When TaWMo [Fmm2] is calculated with r2SCAN+rVV10, the density is 15.67 g/cm³, the energy above competing phases is 82 meV/atom, the cohesive energy is 7.66 eV/atom and the states at Fermi level is 0.45 per eV per atom.
When B in an interstitial position in Co₃S₄ [Fd-3m] is calculated with DFT-r2SCAN, the binding energy of one added B atom is -1.03 eV, the volume that one added B atom takes up is 4.7 Å³ and the change of the cell's net moment with one B atom added is 1 μB.
As measured, Y6WO12 (R-3) has a volume of 13.45 Å³/atom (diffraction). We ran DFT-r2SCAN on Y₆WO₁₂ [R-3] and found that its volume is 13.5 Å³/atom.
When Hg₇Cd₂₄AuTe₃₂ [P-42m] is calculated with r2SCAN+rVV10, the density is 6.31 g/cm³, the energy above competing phases is 18 meV/atom, the cohesive energy is 2.30 eV/atom and the states at Fermi level is 0.21 per eV per atom.
We ran r2SCAN+U+rVV10 on TiGeO₃ [R-3] and found that its shear modulus is 29 GPa and its Young's modulus is 73 GPa.
We ran an estimate of Ce³⁺'s light (PBEsol ΔSCF and a learned potential's force constants) on Sr₂H₂Te [I4/mmm] and found that its estimated Stokes shift of Ce³⁺ is 0.43 eV and its estimated width of each of Ce³⁺'s two emission bands at 300 K is 323 meV.
Measurements on Cu3SnS4 (tetragonal, I-42m) find an optical gap of 1.47 eV (film, direct, p-type, 9.1e20 cm-3 holes, Tauc plot). We ran HSE06+D3 on Cu3SnS4 [I-42m] and found that its theoretical band gap is 0.00 eV.
When Li₃GdS₃ [P-31m] is calculated with DFT-r2SCAN, the largest atomic moment is 6.96 μB, the magnetisation is 0.00 T and the lead of parallel spins over the best other order is -2 meV per magnetic atom.
When Nb₇Rh [R-3m] is calculated with DFT-r2SCAN, the shear modulus is 64 GPa and the Young's modulus is 173 GPa.
When Ag₃Cd₂F₇ [Cmc2₁] is calculated with DFT-r2SCAN, the electronic permittivity by r2SCAN is 3.09.
When La₅Ir₂O₁₂ [C2/m] is calculated with DFT-r2SCAN, the magnetic moment is 0.00 μB/atom.
We ran DFT-HSE06 on PrTeI [Pmmn] and found that its formation energy is -1.69 eV/atom.
When the (21-1) surface plane of Ni₃Ir₂ [C2/m] is calculated with DFT-r2SCAN, the work function is 5.25 eV.
When the (11-1) surface plane of CaMn₂Bi₂ [P2₁/m] is calculated with HSE06, as a correction to r2SCAN+rVV10 (remark: about 0.4 eV less on a face of like energy), the ionisation energy by HSE06 is 3.98 eV and the electron affinity by HSE06 is 3.64 eV.
We ran DFT-r2SCAN on LaVGe₃ [P6₃/mmc] and found that its shear modulus is 68 GPa and its Young's modulus is 162 GPa.
We ran HSEsol on PbMg₇Ga₁₆Te₁₆Se₁₆ [C2] and found that its magnetic moment is 0.00 μB/atom.
We ran DFT-r2SCAN on Zr₄FeCo [I422] and found that its formation energy is -0.07 eV/atom.
When FePd7 [Fm-3m] is calculated with DFT-r2SCAN, the density is 11.33 g/cm³, the energy above competing phases is 38 meV/atom, the cohesive energy is 4.24 eV/atom and the states at Fermi level is 1.03 per eV per atom.
We ran HSE06, as a correction to r2SCAN+rVV10 on the (010) surface plane of Cu₂MgGeTe₃S [Cm] (against: water) and found that its ionisation energy by HSE06 is 5.60 eV and its electron affinity by HSE06 is 4.41 eV.
When BiGaTe [Pnma] is calculated with HSE06 with spin-orbit coupling where it matters, at 300 K, the density-of-states mass of the holes in HSE06 is 0.65 mₑ.
We ran r2SCAN+rVV10 on Sc3SiS2 [Immm] and found that its bulk modulus is 96 GPa.
When ScSbS₃ [Pnma] is calculated with DFT-r2SCAN, the electronic permittivity by r2SCAN is 8.05.
When ordered Zr₀.₇₅Ti₀.₂₅O₂ [Fmm2] is calculated with DFT-r2SCAN, the theoretical least direct gap is 3.95 eV.
When a Cr-on-In substitution in In₆MoO₁₂ [R-3] is calculated with r2SCAN, against HSE06's band edges, the defect's donor level, below the conduction-band bottom is 1.39 eV and the defect's deepest level, from the nearer band edge is 1.67 eV.